Simulation summary

| crystal | symmetry | case | measured | functional | remark | result |
|---|---|---|---|---|---|---|
| orthorhombic Cd5Te4S | Imm2 | - | - | r2SCAN+rVV10 | - | theoretical density 5.66 g/cc; energy above the lowest-energy combination of other phases 17 meV per atom; cohesive energy (E_coh) 2.53 eV atom⁻¹ |
| monoclinic N2S3O | Cc | (130)-oriented surface | - | r2SCAN+rVV10 | perhaps lowered by a distortion | surface formation energy 0.21 J/m² |
| orthorhombic K2Ag2In | Immm | - | - | r2SCAN meta-GGA | - | formation enthalpy -0.05 eV atom⁻¹ |
| orthorhombic Sr2In3 | Fdd2 | - | - | r2SCAN meta-GGA | - | theoretical density 5.39 g/cc; energy above the lowest-energy combination of other phases 46 meV per atom; cohesive energy (E_coh) 2.71 eV atom⁻¹; density of states at the Fermi energy 0.44 per eV per atom |
| triclinic Sr6Nb2O11 | P1 | (001)-oriented surface | - | r2SCAN+rVV10 | may be polar | surface formation energy 1.38 J/m² |
| Pb3(BO3)2 | P-1 | - | - | HSE06 hybrid DFT | - | computed smallest valence-to-conduction band separation at the same k-point 3.30 eV; computed SOC-corrected band gap 3.14 eV; theoretical density 7.01 g/cc; energy above the lowest-energy combination of other phases 41 meV per atom |
| rhombohedral ScTi3N4 | R-3m | - | - | r2SCAN, with independent particles | - | film k at 193 nm 1.92; Re(ñ) of the film at 193 nm 2.38 |
| Ag2Au2In | C2/c | - | - | r2SCAN meta-GGA | - | volume per atom 18.2 A^3/atom |
| tetragonal Hf3Sn | I4/mmm | - | - | r2SCAN meta-GGA | - | current spin polarisation (positive for majority spin) 0.00 %; minimum plasma energy ħω_p over all directions 3.48 eV; largest principal plasma frequency 4.14 eV; ρλ product 16.4 10⁻¹⁶ Ω m²; ρλ figure of merit along the optimum axis 15.6 10⁻¹⁶ Ω m²; resistivity × electron MFP, worst axis 18.3 10⁻¹⁶ Ω m² |
| pyrochlore yttrium digermanate | Fd-3m | - | - | phonons at Γ and the response to a field (r2SCAN) | - | static dielectric constant used in AMSET 16.7; effective polar phonon energy 72 meV |
| rhombohedral Bi2Sn3Te6 | R-3m | - | - | r2SCAN+rVV10 | - | interband spacing to the next-higher band at the electron band edge 0.18 eV; minimum energy spacing between the highest and second-highest valence bands near the band edge 0.30 eV; lowest hole effective mass in any crystal direction 0.24 m_0; hole effective mass in the heaviest direction 1.24 m_0; splitting between the spin-up and spin-down valence band maxima 0.00 eV; separation ΔE between the top valence band and the next lower band at the hole band edge 0.55 eV |
| tetragonal GaSi2Sb | I-42d | element: Si | - | r2SCAN+rVV10, harmonic | - | lowest zone-centre optical mode frequency calculated with r2SCAN (negative if imaginary) 80 cm-1; ω_max(Γ) (r2SCAN, no LO-TO splitting) 396 cm-1; DFT (r2SCAN) frequency of the lowest-lying period-doubling lattice mode (imaginary taken as negative) 62 cm-1; largest-magnitude imaginary frequency in the r2SCAN phonon spectrum (shown as negative, 0 if none) 0 cm-1; ω_max (r2SCAN) 397 cm-1; average phonon frequency (r2SCAN) 229 cm-1 |
| orthorhombic calcium zirconium oxide | - | (140)-oriented surface | - | r2SCAN+rVV10 | - | surface formation energy 1.64 J/m² |
| B-type samarium(III) oxide | - | - | bulk modulus = 153 GPa (powder, pressure-volume equation of state) | r2SCAN meta-GGA | - | compression modulus 143 GPa |
| tetragonal Ta2Te | P4/nmm | - | - | rev-vdW-DF2 | - | formation enthalpy -0.20 eV atom⁻¹ |
| cubic ScNi4Zn | F-43m | - | - | r2SCAN meta-GGA | - | principal plasma energy ratio ħω_p,mid/ħω_p,max 1; solar absorptivity of a planar surface 35 %; visible light transmission (VLT) at 10 nm film thickness 29 %; plasmonic quality factor −ε1/ε2 at 633 nm 0.92; power reflection coefficient at 633 nm 72 %; difference in reflectivity between polarization directions at a wavelength of 633 nm 0 points |
| tetragonal La2CoSb4 | P-4m2 | - | - | r2SCAN meta-GGA | - | modulus of rigidity (G) 33 GPa; modulus of elasticity in tension 84 GPa |
| tetragonal LiCu2PS4 | I-42m | temperature: 300 | - | Boltzmann equation in PET-MAD, on a structure that the potential relaxed and DFT didn't | - | κC/(κP + κC) at 300 K (phonon BTE, ML potential) 3.52 %; four-phonon scattering fraction for heat-carrying phonons at 300 K (BTE, MLIP) 15.7 %; phonon mean free path at which the normalized cumulative κL reaches 0.5 (BTE with an MLFF, T = 300 K) 97.9 nm; lattice thermal conductivity along the a axis at 300 K from the Boltzmann transport equation with a machine learning interatomic potential 5.02 W/(m K); phononic thermal conductivity κph parallel to the crystallographic b axis at 300 K from the BTE with a machine learning potential (MLP) 5.02 W/(m K); lattice contribution to the c-axis thermal conductivity at 300 K from Boltzmann transport theory with a machine learning potential (MLP) 5.28 W/(m K) |
| tetragonal KAlTe2 | I4/mcm | - | - | r2SCAN meta-GGA | - | lattice thermal conductivity along the most conductive direction at 300 K (BTE, r2SCAN) 3.85 W/(m K); lattice thermal conductivity enhancement on isotopic purification at 300 K (r2SCAN) 1.19 % |
| Mg3In2S6 | C2/m | - | - | r2SCAN meta-GGA | - | net magnetization 0.00 Bohr magnetons per atom |
| cubic rhodium monosilicide | P2_13 | (210)-oriented surface | - | DFT (PBEsol) | - | surface formation energy 1.89 J/m² |
| monoclinic Tl4GeS4 | Cc | - | Tl4GeS4 (phase not stated): band gap = 2.1 eV | r2SCAN+rVV10 | - | computed bandgap 1.93 eV |
| tetragonal In2SnSe | I-42d | - | - | HSE06 hybrid DFT | without scattering by electrons, k-mesh untested | a-axis lattice thermal conductivity at 300 K (BTE, HSE06) 3.92 W/(m K); HSE06 phonon thermal conductivity in the b direction at 300 K from Boltzmann transport theory 3.92 W/(m K); c-axis lattice thermal conductivity at 300 K from the Boltzmann transport equation with HSE06 3.64 W/(m K); HSE06-BTE average κ_lat at 300 K with no isotope scattering 3.85 W/(m K); lattice thermal conductivity along the most conductive direction at 300 K from the Boltzmann transport equation with HSE06 3.92 W/(m K) |
| cubic Bi3Al5O12 | Ia-3d | - | - | r2SCAN meta-GGA | - | volume per atom 11.5 A^3/atom |